Calculated properties

Calculations on rhombohedral Sc2CS in R3m, rhombohedral (biaxial ε_∥ = +2%, (0001) plane) with vdW-DF yield a volume per atom of 16.5 A^3/atom. Calculations on Ba4CaS5 in I4/mmm with DFT (PBEsol) yield a volume per atom of 30.1 A^3/atom. With BEEF-vdW, we obtain for tetragonal Ni5GeAs in P4/mmm, tetragonal a volume per atom of 12.5 A^3/atom. With HSE06+D3(BJ), we obtain for trigonal Pt3TeSSe4 in P3m1, trigonal (remark: doubtful: it relaxed to a cell whose proportions differ from the given one's by over 8%) a volume per atom of 19.2 A^3/atom. Calculations on cubic Sc3GeC in Pm-3m, cubic with SevenNet-0 (machine-learned potential) yield a volume per atom of 17.4 A^3/atom. With PET-MAD-S 1.6 (machine-learned potential), we obtain for In4AsPBi2 in I-4 (+1.5% biaxial strain in the (001) plane) a volume per atom of 32.5 A^3/atom. With DFT (PBEsol), we obtain for orthorhombic ScTaO4 in Cmc2_1, orthorhombic a volume per atom of 12.6 A^3/atom. Calculations on SiBr3 in R-3 with rVV10 yield a volume per atom of 32.6 A^3/atom. In experiments on SiBr3 (C2/m), the volume is 33.76 Å³/atom (173 K, diffraction). With EAM (force field), we obtain for TaPt in Cmcm a volume per atom of 17.0 A^3/atom. Calculations on rhombohedral MgVI4 in R-3m, rhombohedral (ε_[11-20] = +1.2%, uniaxial) with HSE06+D3(BJ) yield a volume per atom of 31.5 A^3/atom. With DFT-LDA, we obtain for trigonal Cu2Al3 in P-3m1, trigonal a volume per atom of 14.0 A^3/atom. Calculations on ZnIn2SnP4 in I-42m with PBEsol+D3(BJ) yield a volume per atom of 23.1 A^3/atom. With PET-OMAD-S (machine-learned potential), we obtain for Ga3Al5As4P4 in R3m a volume per atom of 21.5 A^3/atom. Calculations on monoclinic SnSi2Ge2O9 in C2, monoclinic with HSE06 hybrid DFT yield a volume per atom of 12.0 A^3/atom. Calculations on monoclinic Mg2SnO4 in C2/m, monoclinic with DFT-LDA yield a volume per atom of 12.6 A^3/atom. Calculations on tetragonal RuNiRh in I4mm, tetragonal with rev-vdW-DF2 yield a volume per atom of 12.8 A^3/atom. Calculations on hexagonal Hf2Al in P-62m, hexagonal with SOGGA yield a volume per atom of 19.7 A^3/atom. With HISS, we obtain for SrAgGe3 in I4mm a volume per atom of 21.8 A^3/atom. Calculations on cubic Ag4Cu4Bi3Sb in P-43m, cubic with MACE-MPA-0 (machine-learned potential) yield a volume per atom of 21.3 A^3/atom. Calculations on cubic YOF in F-43m, cubic with B1WC yield a volume per atom of 12.6 A^3/atom. Measurements on YOF (R-3m) find a volume of 13.10 Å³/atom (diffraction). Calculations on hexagonal CaAuSb in P6_3mc, hexagonal (ε_[1-100] = +2.4%, uniaxial) with GAM (remark: doubtful: this method may have relaxed the cell to another structure than the given one) yield a volume per atom of 27.5 A^3/atom. Experiment gives unstrained CaAuSb (P63/mmc) a volume of 23.85 Å³/atom (diffraction). Calculations on tetragonal Ca4IrRhAg2N2 in I4/mmm, tetragonal with DFT (PBEsol) yield a volume per atom of 18.7 A^3/atom. With r2SCAN meta-GGA, we obtain for tetragonal Pt5AlP in P4/mmm, tetragonal a volume per atom of 14.9 A^3/atom. Calculations on orthorhombic GeO2 in Fddd, orthorhombic with PET-MAD-S 1.6 (machine-learned potential) yield a volume per atom of 10.3 A^3/atom. In the lab, GeO2 (P42/mnm) shows a volume of 9.23 Å³/atom (diffraction).